1. rhombohedral molybdenum(IV) sulfide, at 1 gigapascals: DD-RSH-CAM calculated smallest direct gap 2.199 eV
2. InGaAl₂N₄ (space group C2/m): HSE06 calculated smallest direct gap 3.569 eV
3. Rb₂Na₂HgAs₂ (space group R3̄m), at the lattice parameters of K₂Na₂HgAs₂: DD-r2SCANH calculated smallest direct gap 2.042 eV
4. 4H-tin(IV) sulfide (space group P6₃mc), (0001) biaxial strain, ε = +4.5%: DD-RSH-CAM calculated smallest direct gap 1.861 eV; vs expt.: unstrained SnS2 (CdI2 type, P-3m1): smallest direct gap 2.88 eV (single crystal, forbidden direct transitions, optical absorption)
5. Pb₅CdS₅Se (space group P3m1), +2% strain along the [0001] axis, no transverse cell relaxation: HSE06 calculated smallest direct gap 1.174 eV, energy relative to the unstrained cell 2.312 meV/atom, uniaxial stress, positive in tension 1.203 GPa
6. BeAg₂SnS₄ (space group I4̄2m): HSE06 calculated smallest direct gap 1.513 eV
7. chalcopyrite zinc tin arsenide, -2.4% strain along the [001] axis, no transverse cell relaxation: GW (G0W0 from HSE06) calculated smallest direct gap 0.836 eV; vs expt.: unstrained ZnSnAs2 (chalcopyrite, I-42d): band gap 0.73 eV (300 K)
8. Sr₂CdBi₂ (space group Cmc2₁): HSE06 calculated smallest direct gap 0.457 eV
9. chalcopyrite zinc tin phosphide (space group I4̄2d), uniaxial strain ε = +3% along [110]: r2SCAN calculated smallest direct gap 1.085 eV; vs expt.: ZnSnP2 (chalcopyrite, I-42d): band gap 1.45 eV (300 K, direct, undoped)
10. SrInClBr₂ (space group P2₁/m), (001) biaxial strain, ε = -1.2%: HSE12s calculated smallest direct gap 3.622 eV
11. MoSeTe (space group R3m), +3% equibiaxial strain in (0001), other strain components zero: HSE12 calculated smallest direct gap 1.550 eV
12. Cs2OsO2F4 (space group C2/m), -2.4% uniaxial strain along [001]: AM05 calculated smallest direct gap 1.260 eV
13. NaTi2BiO6 (space group R3): HSE06 calculated smallest direct gap 4.153 eV; vs expt.: Bi0.5Na0.5TiO3 (rhombohedral perovskite, R3c): band gap 3.3 eV
14. Sr₂SeTe (space group P4/nmm): TM calculated smallest direct gap 2.006 eV
15. SrCO3 (space group R32): HSE06 calculated smallest direct gap 6.549 eV
16. tribasic sodium phosphate (Na₃PO₄) (space group I4̄2m): DD-r2SCANH calculated smallest direct gap 8.764 eV